Compound	Symmetry	Case	Method	Result	observed
Ba3GaAlSn2	Imm2	-	PBEsol	softest optical mode frequency at q = 0 (negative if unstable) 43.89 1/cm	-
C10H4Br2N4S4	P21/c	at 2 GPa	r²SCAN+D4	atomic volume 13.4 Å^3/atom	C10H4Br2N4S4 (P21/c) at ambient pressure: volume 15.41 Å³/atom (296 K, diffraction)
NaSn₂As₂	R3̄m	uniaxial strain ε = +0.75% along [11̄00]	PBEsol	avg. transverse strain ε_T -0.242 %	-
V₃Se₄	P1̄	uniaxial strain ε = +0.75% along [100]	r2SCAN	total magnetic moment per atom 0.00 μB per atom	-